Simulation summary

We ran r²SCAN on In4P2AsSb in Amm2 and found that its lowest optical phonon at the zone centre (negative if imaginary) is 38.23 cm⁻¹.
We ran PET-OMat-S (machine-learned potential) on Na2Mn3VO8 in R-3m and found that its lowest optical phonon at the zone centre (negative if imaginary) is -379.2 cm⁻¹.
When Ge3Si in P63mc (under biaxial strain of -0.8% in the (0001) plane) is calculated with GGA-PBEsol, the lowest optical phonon at the zone centre (negative if imaginary) is 49.32 cm⁻¹.
We ran r²SCAN on TaWSi4 in Cmmm (uniaxial [001] strain of -2.25%) and found that its lowest optical phonon at the zone centre (negative if imaginary) is 151.3 cm⁻¹.
When HfSi4C5 in R3m is calculated with PET-MAD-S 1.6 (machine-learned potential), the lowest optical phonon at the zone centre (negative if imaginary) is 57.94 cm⁻¹.
We ran GGA-PBE on Hg2ZnTe3 in C2 and found that its lowest optical phonon at the zone centre (negative if imaginary) is 23.12 cm⁻¹.
When K6NbVSe8 in R3 is calculated with PET-MAD-S 1.6 (machine-learned potential), the lowest optical phonon at the zone centre (negative if imaginary) is 19.74 cm⁻¹.
When MgGeN2 in R-3m (-1% biaxial strain in the (0001) plane) is calculated with MACE-MPA-0+D3(BJ) (machine-learned potential), the lowest optical phonon at the zone centre (negative if imaginary) is 201.6 cm⁻¹.
We ran rVV10 on nickel thiophosphate (NiPS3) in C2/m (under biaxial strain of +1.5% in the (001) plane) and found that its lowest optical phonon at the zone centre (negative if imaginary) is 103.5 cm⁻¹.
We ran Stillinger-Weber (force field) on Zn3STe2 in P3m1 and found that its lowest optical phonon at the zone centre (negative if imaginary) is 55.40 cm⁻¹.
We ran Stillinger-Weber (force field) on HgZnSTe in R3m and found that its lowest optical phonon at the zone centre (negative if imaginary) is 36.24 cm⁻¹.
When RuNi3Si8 in P4/mmm is calculated with GFN1-xTB (tight binding), the lowest optical phonon at the zone centre (negative if imaginary) is -104.3 cm⁻¹.
When alpha-PbO in P4/nmm (-0.5% biaxial strain in the (001) plane) is calculated with PET-OMat-S+D3(BJ) (machine-learned potential), the lowest optical phonon at the zone centre (negative if imaginary) is 81.11 cm⁻¹.
We ran GFN1-xTB (tight binding) on Ga5AlN6 in Cm and found that its lowest optical phonon at the zone centre (negative if imaginary) is 86.50 cm⁻¹.
When zirconium silicon sulfide (ZrSiS) in P4/nmm (under biaxial strain of -1.2% in the (001) plane) is calculated with GGA-PBEsol, the lowest optical phonon at the zone centre (negative if imaginary) is 135.6 cm⁻¹.
We ran GGA-PBEsol on cubic SrTiO3 in Pm-3m (+1% biaxial strain in the (001) plane) and found that its lowest optical phonon at the zone centre (negative if imaginary) is -141.2 cm⁻¹ and its mean electronic relative permittivity is 6.404. Experiment gives unstrained SrTiO3 (Pm-3m) an electronic permittivity of 6.1 (refractive index squared).
When KLiSe2 in P63/mmc is calculated with SevenNet-0 (machine-learned potential), the lowest optical phonon at the zone centre (negative if imaginary) is -27.30 cm⁻¹.
When Ga2PAs in P-4m2 (using the In2PAs cell parameters) is calculated with GFN1-xTB (tight binding), the lowest optical phonon at the zone centre (negative if imaginary) is 81.92 cm⁻¹.
We ran GGA-PBEsol on InAlO3 in C2/m and found that its lowest optical phonon at the zone centre (negative if imaginary) is 71.77 cm⁻¹.
We ran PET-OMAD-S (machine-learned potential) on Na3PAs2Cl2 in Fmm2 and found that its lowest optical phonon at the zone centre (negative if imaginary) is -121.4 cm⁻¹.
We ran GGA-PBE on a 2D sheet of GaSbSe2Te (strained +3% along both in-plane axes) and found that its lowest optical phonon at the zone centre (negative if imaginary) is -36.12 cm⁻¹.
We ran GGA-PBEsol on WMoN2 in Pmm2 (uniaxial [010] strain of +1.5%) and found that its lowest optical phonon at the zone centre (negative if imaginary) is 92.59 cm⁻¹.
We ran MACE-MPA-0 (machine-learned potential) on K2ClI in R-3m and found that its lowest optical phonon at the zone centre (negative if imaginary) is 63.04 cm⁻¹.
When h-ScN in P63/mmc is calculated with PET-OMAD-S (machine-learned potential), the lowest optical phonon at the zone centre (negative if imaginary) is 276.9 cm⁻¹.
When 1T-hafnium disulphide (under biaxial strain of +1.6% in the (0001) plane) is calculated with PBE+D3(BJ), the lowest optical phonon at the zone centre (negative if imaginary) is 148.2 cm⁻¹, the mean electronic relative permittivity is 8.608 and the long-wavelength refractive index (mean over directions) is 2.934. When unstrained HfS2 (P-3m1) is measured, the electronic permittivity is 6.2 (in the basal plane) and the refractive index is 2.49.
We ran r²SCAN on FeSi-type ruthenium monosilicide in P213 (under biaxial strain of +0.75% in the (001) plane) and found that its lowest optical phonon at the zone centre (negative if imaginary) is 164.8 cm⁻¹.
We ran PET-OMAD-S (machine-learned potential) on lithium thioantimonite (Li3SbS3) in R3c and found that its lowest optical phonon at the zone centre (negative if imaginary) is -41.41 cm⁻¹.
When wurtzite HgTe in P63mc (+2.4% biaxial strain in the (11-20) plane) is calculated with GGA-PBE, the lowest optical phonon at the zone centre (negative if imaginary) is 20.91 cm⁻¹.
When metallic rhodium (Rh) in P63/mmc is calculated with GFN1-xTB (tight binding), the lowest optical phonon at the zone centre (negative if imaginary) is 64.98 cm⁻¹.
When lead titanium oxide (PbTiO3) in P4mm is calculated with vdW-DF-C09, the lowest optical phonon at the zone centre (negative if imaginary) is 58.09 cm⁻¹.
We ran GGA-PBE on NaLiNb2Se6 in R3 and found that its lowest optical phonon at the zone centre (negative if imaginary) is 39.18 cm⁻¹.
We ran SevenNet-0+D3(BJ) (machine-learned potential) on ScNbO4 in P-4m2 and found that its lowest optical phonon at the zone centre (negative if imaginary) is -80.75 cm⁻¹.